Calculations on beta-Y2Si2O7 (space group C2/m) with SevenNet-0+D3(BJ) (machine-learned potential) yield a cell volume per atom of 13.2 Å^3/atom. As measured, it has a volume of 12.92 Å³/atom (280 K, diffraction).
Calculations on BaZrO3 (space group I4/mcm) with r2SCAN+rVV10 yield a cell volume per atom of 14.8 Å^3/atom. Experimentally, BaZrO3 (Pm-3m) has a volume of 14.73 Å³/atom (diffraction).
Calculations on Nb2Cd3Sb4 (space group P-43m) with r2SCAN yield a cell volume per atom of 29.2 Å^3/atom.
Calculations on LuGaB4 (space group Cmmm) with PBEsol yield a cell volume per atom of 9.9 Å^3/atom.